Calculated properties

The O_i defect in m-ZrO2 (charge +1, spin 1/2, about C1 symmetry, nucleus: Zr with 8 O at 2.10 to 2.30 Å, 2.19 Å from the atom with the most spin) was studied in HSE (remark: this charge is never the stable one), where its spin density integrated over the atom's Voronoi cell equals -0.013 electrons, its local s-channel spin population (PAW-sphere projection) equals -0.002 electrons, its Np↑ − Np↓ in the atom's PAW sphere equals -0.001 electrons and its d-orbital spin population in the atom's PAW sphere equals -0.010 electrons.

Ru thermal ALD on Ru(0001) with Ru(DMBD)(CO)3 as the precursor and CH3CH2OH as the co-reactant (doses: 10 Pa for 2 s then 100 Pa for 10 s, with 5 s purges, dmbd: 2,3-dimethylbutadiene) was studied in a mean-field microkinetic model on optB88-vdW//rev-vdW-DF2 (worse than guessing on published processes) (remark: this model missed its lab check; the model has no sink for the precursor's carbon, so any that stays limits growth; no growth of Ru, with solid C favoured; that may be false, as this functional puts deposition too far uphill), where its net GPC (Ru, 100 °C) equals 0.00 atoms/nm², its net GPC (Ru, 200 °C) equals 0.00 atoms/nm² and its net GPC (Ru, 300 °C) equals 0.00 atoms/nm².

the reaction CH3C(N)NC* → CH3CN* + CN* on Ir(111) was studied in r²SCAN+rVV10//rev-vdW-DF2 (remark: not checked against measurements), where its ΔEr (each adsorbed species calculated separately) equals 0.34 eV.

BaRh2P2 (No. 139) was studied in r²SCAN, where its unit-cell parameter a equals 3.943 Å and its length of lattice vector c equals 12.768 Å. In the lab, it shows a = 3.931, c = 12.574 Å (ThCr2Si2-type tetragonal, single crystal, single-crystal X-ray diffraction).

Within r²SCAN+rVV10, Au/Cu(111) (single adatom, B step, triangular microfacet) is found to have an energy change on moving from the terrace to the foot of the step of -0.701 eV.

Within rev-vdW-DF2, Si-terminated C49-TiSi2(021) (unit cell with a < c < b) with an adsorbed layer of CH3O (periodic surface cell of 1.36 square nanometres) (remark: the surface itself rearranges; at best metastable in rev-vdW-DF2) is found to have a work function at an adsorbate density of 11.8 nm⁻² of 2.30 eV and an adsorbate Bader charge, averaged over the adlayer, at 11.8 adsorbates/nm² of -0.83 e.

gaseous MoF5Cl⁻ (doublet, anion of: chloropentafluoromolybdenum) was studied in ωB97X-D3(BJ), where its q_Hirshfeld(Mo) equals 0.84 e, its least positive fluorine partial atomic charge (Hirshfeld) equals -0.32 e, its highest net charge on an individual fluorine atom from Hirshfeld population analysis equals -0.26 e, its q_Hirshfeld(Cl) equals -0.36 e, its Hirshfeld spin population ρ_spin(Mo) equals 0.79 and its lowest spin population on an individual fluorine atom from Hirshfeld analysis equals -0.01.

Within LC-ωPBE-D3(BJ)/SMD//B3LYP-D4, the Si-N bond-breaking step in wet etching of SiCN (modeled by the Si(CH3)(OH)2-NHSiH3 cluster) by liquid water (pure water, 3 explicit water molecules added, via the associative pathway) (remark: this method missed its lab check) is found to have a relative Gibbs energy of the pre-reactive complex (25 °C, separated reactants as zero) of 19.4 kJ/mol, a ΔGIM relative to the sum of the isolated reactants (adduct intermediate, T = 25 °C) of 97.1 kJ/mol and a relative free energy of the product complex (PC) at 25 °C, with the sum of the isolated reactants set to zero of -14.8 kJ/mol.

B on C's site in 3C-SiC (F-43m) (3C polytype, charge 0, spin 1/2, about C1 symmetry, nucleus: C with 4 Si at 1.88 to 1.90 Å, 3.12 Å from the atom with the most spin) was studied in r²SCAN on HSE06 geometries, where its spin density integrated over the atom's Voronoi cell equals 0.059 electrons.

gaseous Ta(SH)3⁺ (doublet, cation of: tris(sulfanyl)tantalum) was studied in ωB97X-D3(BJ), where its q_Hirshfeld(Ta) equals 0.63 e, its Hirshfeld charge per sulfanyl ligand equals 0.12 e, its Hirshfeld spin population ρ_spin(Ta) equals 1.01 and its Hirshfeld spin population on each sulfanyl ligand equals 0.00.

Within transition-state theory on ωB97M(2)//PBE0-D3(BJ) with Lindemann falloff, the gas-phase reaction Al(CH3CH(CH2)CH3)2(EtCp) → Al(CH3CH(CH2)CH3)(EtCp)(CH3) + CH3CHCH2 (remark: the same calculation in ωB97M-V missed its lab check on main-group rates; a bond opens before this saddle, over an unknown barrier) is found to have a log10(k_max / s⁻¹) at 300 °C in 100 Pa N2, with k_max an upper bound on the rate constant of -4.2.

Within r²SCAN ΔSCF on r²SCAN+rVV10 geometries, a surface Al atom (bonded to 6 Ru and 3 Al, and to C of the adsorbate; level with the adsorbate-free surface's top heavy atom) beside reacted CF (split into C (on Al and Ru) and F (on Al and Ru)) on bare RuAl(110) (coverage 1.00 per nm²) (remark: its lab check passed, but had no case like this; its calibration, in a metal, may not carry over; other products may be lower) is found to have an Al 2p3/2 core-level binding energy relative to EF (calibrated against one experimental peak) of 72.15 eV.

Within r²SCAN molecular dynamics, one impact of a neutral 4 eV Xe atom on bare (111) face of Pt (incidence angle 45° from the surface normal, impact parameters 0.70 and 1.57 Å to two top-layer Pt atoms, slab at 0 K, depth measured from the topmost host atom, positive inward) (remark: one trajectory, not a mean) is found to have a projectile depth d(t = 1.3 fs) of -4.28 Å, a projectile depth d(t = 27.2 fs) of -3.83 Å, a projectile depth d(t = 53.7 fs) of -3.36 Å, a projectile depth d(t = 80.2 fs) of -2.90 Å, a projectile depth d(t = 107.5 fs) of -2.45 Å and a projectile depth d(t = 137.1 fs) of -2.08 Å.

Within r²SCAN, the B_i defect in W (No. 229) (lowest-energy site, B coordinated by 6 W) is found to have a lowest of the three local vibrational mode energies of B (host atoms fixed) of 77 meV, a second-lowest of the three local vibrational mode energies of B (host atoms fixed) of 77 meV and an energy of the highest of the three local vibrational modes of B in a frozen host lattice of 129 meV.

Within r²SCAN+rVV10//rev-vdW-DF2, the reaction SiCH3* → CH3* + Si* on Co/Si-terminated CoSi(100) precovered with 7.7 O per nm² (periodic surface cell of 1.17 square nanometres) (remark: the same calculation in rev-vdW-DF2 missed its lab check on clean surfaces' barriers; the surface itself rearranges; the energy of spin polarization is rev-vdW-DF2's; the layer rearranges into a lower form than its reference; the layer has a lower arrangement that the search missed; counts from the reactant's rearranged layer; the slab's lower magnetic state isn't used) is found to have a forward barrier Ea,fwd, referenced to the adsorbed reactant of 1.62 eV and an Ea of the reverse step, with the products adsorbed apart as the reference of 1.57 eV.

Within ωB97M-V//ωB97X-D3(BJ), the gas-phase dissociation TaCl3(OiPr)⁻ → TaCl3⁻ + OiPr (remark: not checked against measurements; spin-contaminated; a ground state's spin is unsure) is found to have a 0 K dissociation energy of 4.86 eV.

wurtzite AlN with Gd on 16.7% of the cation sites (stress-free, one quasi-random Al40Gd8N48 cell, uniform polarization reversal through the layered hexagonal structure) was studied in HSE06 on r²SCAN+rVV10 geometries (remark: 4f levels left out), where its computed VBM–CBM gap (at the transition state) equals 3.26 eV.

Within r²SCAN-D4//ωB97X-D3(BJ), the O-loss channel forming Ru(OH)⁻ in DEA to gaseous RuO(OH) (remark: not checked against measurements; a ground state's spin is unsure) is found to have a 0 K thermochemical threshold energy of 4.39 eV.

Within r²SCAN+rVV10, isolated Ir atom on defective free-standing ML 1H-MoSe2 (one V_Se, upper Se sublayer) (remark: not checked against measurements; from below, a trap on the path costs more to leave) is found to have an energy barrier for penetration through the sheet from above, measured from the landing site of 3.16 eV and an energy barrier for penetration through the sheet from below, measured from the landing site of 0.41 eV.

An O atom (bonded to 2 Al at 1.72 to 1.74 Å with an angle of 123°; 4.3 Å into the amorphous Al2O3 from the electrode's outer plane) in a stack of amorphous Al2O3 between TaN(001) electrodes with 4.8 more O per nm² was studied in PBEsol ΔSCF on r²SCAN geometries (remark: atoms' shifts narrowly missed their lab check; one small model of the interface; the stack has a lower, rebuilt form; the shift's zero is unsure by a few tenths of an eV), where its EB − ⟨EB⟩ for O 1s (average taken in amorphous Al2O3, 3–5.5 Å from the metal) equals -1.17 eV, its initial-state component of the O 1s BE shift (vs. mean BE 3–5.5 Å from the metal in a-Al2O3) equals -1.04 eV and its final-state part of the O 1s CLS (vs. a-Al2O3 mean, 3–5.5 Å from the metal) equals -0.13 eV.

O in place of one Rh atom 3.7 Å below the Rh(100) surface (O relaxes off the site) was studied in rev-vdW-DF2 (remark: this method missed its lab check on pure metals), where its ΔE for host + H2O(g) → host with O replacing one Rh + H2(g) + Rh(s) equals 3.72 eV.

The Ta_Hf defect in ferroelectric orthorhombic HfO2 (N↑ − N↓ equivalent to 1 μB at q = 0 and 2 μB at q = -1) was studied in DD-r²SCAN, where its (-/0) CTL above the VBM equals 5.51 eV and its (-/0) CTL below the CBM equals 1.37 eV.

Within optB88-vdW//rev-vdW-DF2, CH3C(CH2)CH3 adspecies on the Si termination of Mo3Si(110) (remark: the same calculation in rev-vdW-DF2 missed its lab check on binding energies) is found to have a free energy of adsorption with harmonic vibrational contributions at 200 °C and 10 Pa of 0.55 eV, a free energy of adsorption with harmonic vibrational contributions at 300 °C and 10 Pa of 0.78 eV and a free energy of adsorption with harmonic vibrational contributions at 400 °C and 10 Pa of 1.02 eV.

Within GGA-PBEsol, Pd2Be (No. 139) (remark: not checked against measurements) is found to have a ballistic-limit conductance per cross-sectional area, current crossing the (001) plane of 0.766 ×10¹⁵ S/m², a ballistic-limit conductance per cross-sectional area, current crossing the (100) plane of 0.902 ×10¹⁵ S/m², a ballistic-limit conductance per cross-sectional area, current crossing the (110) plane of 0.908 ×10¹⁵ S/m², a ballistic-limit conductance per cross-sectional area, current crossing the (101) plane of 0.876 ×10¹⁵ S/m², a ballistic-limit conductance per cross-sectional area, current crossing the (111) plane of 0.909 ×10¹⁵ S/m² and a ballistic conductance per area, mean over all planes of 0.867 ×10¹⁵ S/m².

Ag migration by the interstitial mechanism in CuAu-I ordered InGaAs2 (P-4m2) (an ordered alloy, path: the lowest for long-range travel, charge +1) was studied in r²SCAN (remark: not checked against measurements), where its E_mig equals 0.32 eV.

Within GGA-PBEsol, a single Ru adatom on bare GaN(10-10) (unreacted with the surface) (remark: the same calculation in r2SCAN+rVV10 missed its lab check) is found to have an adatom binding energy Eb, free-atom reference (positive = bound) of 3.66 eV.

the aqueous cleavage of the Si-O bond of SiF3-OSiH3 (a cluster model of SiO2) by HF with H3O⁺ (3 further explicit waters, etchant at 1 mol/L, its parts already together, associative path) was studied in ωB97M-V/SMD//B3LYP-D4 (remark: this method missed its lab check), where its electronic energy of the entrance-channel complex relative to the separated-reactant asymptote equals -31.5 kJ/mol, its electronic energy of the first saddle point (Si–F bond making with H transfer) relative to the separated-reactant asymptote equals -27.3 kJ/mol, its electronic energy of the first intermediate (adduct) relative to the separated reactants equals -52.5 kJ/mol, its electronic energy ΔE of the second TS (transfer of H) measured from the separated reactants equals -30.9 kJ/mol, its electronic energy of the second intermediate (adduct) relative to the isolated reactants equals -36.1 kJ/mol and its ΔEel of the Si–O bond-breaking transition state TS3 vs. separated reactants equals -22.7 kJ/mol.

The etch step (*N)2(*NH)SiF + FNO(g) → (*N)2SiF2 + *NH(NO) (FNO breaking the Si-N back bond (to *NH)) on β-Si3N4(0001) with 6.0 NH2 and 6.0 NH per nm² (1.50 nm² cell) was studied in RPBE//r²SCAN+rVV10 (remark: r2SCAN+rVV10 missed its lab check on barriers; a lower path may exist), where its activation energy from the adsorbed state equals 2.00 eV, its relative energy of the transition state, with the separated reactants as zero equals 2.17 eV, its activation barrier in the reverse direction equals 0.33 eV and its effective activation energy Ea,eff (largest uphill climb from any state to a later one) equals 2.17 eV.

Within ωB97M-V/SMD//B3LYP-D4, the reaction of Si(OH)3(OSiF2(OH)) with H2O in water to yield SiF2(OH)2 and Si(OH)4 (un-ionized molecules at 1 M in pure water, without explicit solvation) (remark: checked against only a few measurements) is found to have a reaction free energy at 25 °C of -2.6 kJ/mol and a ΔrE (electronic) of 17.3 kJ/mol.

Within LAK, an O vacancy in a stack of amorphous HfO2 between TiN(001) electrodes (9.2 Å from the electrode's outer plane at interface 1, in the amorphous HfO2, at a site bonded to 3 Hf, 8.6×10¹³ per cm²) (remark: one site in one model; another charge is nearly as low) is found to have a defect charge state with EF aligned to the electrode Fermi level of 0.00 e and a number of electrons donated to the metal gate by the defect, Bader partitioning of 0.00.

Within a collision-limit estimate on CCSD(T)//PBE0-D3(BJ), the gas-phase reaction Al(NMe2)2(OiPr) → Al(NMe2)(OiPr) + NMe2 (remark: not checked against measurements) is found to have a log10(k∞,max/s⁻¹) at 200 °C of -22.3, a log10(k∞,max/s⁻¹) at 300 °C of -14.9 and a log10(k∞,max/s⁻¹) at 400 °C of -9.7.

Within HSE06 on r²SCAN geometries, an O atom (bonded to 3 In; 3.28 Å from the defect) at an O vacancy (charge 0; the missing O was bonded to 4 In; nearest metals In at 1.6 Å, In at 2.1 Å, In at 2.1 Å and In at 2.7 Å) in amorphous In2O3 (remark: such values missed their lab check; a learned potential made the glass; it may ionize in a larger cell) is found to have a C_Q (e²qQ/h) of ¹⁷O of 5.82 MHz.